Simulation summary

hybrid DFT (HSE06) run on HgBr₃ (#5) (remark: doubtful: it includes the strain energy of another functional's geometry) finished: formation energy = -0.46 eV per atom
DFT (PBEsol) run on Mn3CoFe6Ni6 (I4mm), +1.5% uniaxial strain along [001] finished: net magnetic moment = 1.68 μB per atom
DFT (PBEsol) run on PbFCl-type GdOCl finished: lattice constant a = 3.903 Å, lattice constant c = 6.642 Å, density = 6.851 g/cm³, mean distance to the nearest neighbour = 2.517 Å, shortest distance from Cl to its first shell of neighbours = 3.022 Å, longest distance from Cl to its first shell of neighbours = 3.903 Å [measured: a = 3.95, c = 6.668 Å (295 K, powder X-ray diffraction)]
hybrid DFT (HSE06) run on AgRuF₆ (#163) finished: formation energy = -1.76 eV per atom
DFT (PBEsol) run on cubic K₂TeBr₆ finished: mean electron effective mass = 0.34 electron masses
r²SCAN+D4 run on Zn₃P₂O₈ (#2), uniaxially strained by -2.25% along [010], zero transverse strain finished: hole mass (harmonic mean over directions) = 1.673 m_e, energy relative to the unstrained cell = 2.441 meV/atom, uniaxial stress, positive in tension = -3.227 GPa
DFT (r2SCAN) run on Al₁₀Cu₂MoW₃ (#123), -0.5% (001) biaxial strain finished: lattice constant a = 5.287 Å, lattice constant c = 8.217 Å, density = 7.551 g/cm³, mean distance to the nearest neighbour = 2.643 Å, shortest distance from Cu to its first shell of neighbours = 2.643 Å, longest distance from Cu to its first shell of neighbours = 2.711 Å
SOGGA run on LaScPtPdZn4 (Amm2) finished: density of states within about 0.2 eV of the Fermi level = 0.597 states/eV per atom
DFT (PBEsol) run on Nb2Co7 (C2/m), at 10 GPa finished: lattice constant a = 4.458 Å, lattice constant b = 7.849 Å, lattice constant c = 5.976 Å, density = 9.896 g/cm³, mean distance to the nearest neighbour = 2.339 Å, shortest distance from Nb to its first shell of neighbours = 2.604 Å [measured: Nb2Co7 (C2/m): a = 4.587, b = 8.151, c = 6.222 Å (synchrotron powder X-ray diffraction, on the paper's own axes)]
DFT (r2SCAN) run on Ti₃NiPt₂ (#160) finished: formation energy = -0.45 eV per atom
hybrid DFT (HSE06) run on FeTe (I4/m) finished: net magnetic moment = 1.75 μB per atom
TPSS run on NiCo₆Ti₅ (#71) finished: calculated band gap = 0.00 eV
DFT (PBEsol) run on Pt₅Fe (#12), +2% (100) biaxial strain finished: lattice constant a = 11.71 Å, lattice constant b = 2.790 Å, lattice constant c = 5.588 Å, density = 19.33 g/cm³, mean distance to the nearest neighbour = 2.686 Å, shortest distance from Fe to its first shell of neighbours = 2.672 Å
DFT (PBEsol) run on IrZrSr₂O₆ (#12) finished: volume = 12.9 Å³ per atom
DFT (PBEsol) run on In₂AgMnTe₄ (#121), -1.5% (001) biaxial strain finished: strain normal to the (001) plane = 2.259 %
DFT (PBEsol) run on anti-CdI2-type Ti₂O (#164), uniaxially strained by -3% along [11̄00], zero transverse strain finished: density of states within about 0.2 eV of the Fermi level = 0.352 states/eV per atom, mean Fermi velocity = 3.827 10⁵ m/s, energy relative to the unstrained cell = 13.06 meV/atom, uniaxial stress, positive in tension = -11.77 GPa
DFT (r2SCAN) run on Cd₃BeMg₂Te₆ (#156) finished: mean electron effective mass = 0.15 electron masses
DFT (PBEsol) run on SnAl₂S (#122) finished: elastic constant C13 = 43.48 GPa, elastic constant C33 = 81.06 GPa, elastic constant C44 = 33.12 GPa, Poisson's ratio (Hill average) = 0.305, longitudinal speed of sound in a polycrystal = 5.056 km/s, transverse speed of sound in a polycrystal = 2.677 km/s
BLYP+D3 run on HP1-SiS2 (P21/c), +3.6% shear strain between [010] and [100] finished: hole mass (harmonic mean over directions) = 1.599 m_e, energy relative to the unstrained cell = 1.457 meV/atom, shear stress = 0.545 GPa
DFT (r2SCAN) run on Bi₂AgCuO₄ (#1) finished: volume = 18.5 Å³ per atom
hybrid DFT (HSE06) run on SnSiO₄ (#160) (remark: doubtful: two programs disagree under PBEsol) finished: energy relative to the F-43m order = 2.433 meV/atom
DFT (PBEsol) run on Ba2Sc2S5 (Ima2) finished: calculated smallest direct gap = 1.385 eV
LDA+U run on SnPbO₃ (#221), with the lattice vectors of PbTiO₃ finished: calculated band gap = 2.32 eV [measured: unstrained SnPbO3 (Fd-3m): band gap = 2.8 eV (powder, UV-vis diffuse reflectance)]
MACE-MPA-0 (machine-learned potential) run on CoIrGe2 (P21) finished: shear modulus (Hill average) = 54.27 GPa, Young's modulus (Hill average) = 142.1 GPa, Poisson's ratio (Hill average) = 0.309, longitudinal speed of sound in a polycrystal = 4.066 km/s, transverse speed of sound in a polycrystal = 2.139 km/s, elastic Debye temperature = 296.3 K
DFT (LDA) run on AlInSe₂ (#123) finished: volume = 21.9 Å³ per atom
hybrid DFT (HSE06) run on K2ScTlBr6 (R3), on the lattice of K2ScTlCl6 finished: calculated band gap = 3.94 eV
r²SCAN+rVV10 run on AuNi₄Hf (#216) finished: formation energy = -0.44 eV per atom
mBEEF run on CuFr₂Cl₅ (#123) finished: volume = 36.1 Å³ per atom
RPA@r²SCAN run on VS₂H (#160) finished: formation energy = -0.70 eV per atom
hybrid DFT (HSE06) run on TiZrMg₄O₈ (#2) finished: calculated band gap = 4.69 eV
HSEsol run on TiBa₂OS₃ (#71) finished: calculated smallest direct gap = 1.677 eV
SevenNet-0+D3(BJ) (machine-learned potential) run on Ba5BiAsO2 (Cm) finished: formation energy = -1.73 eV per atom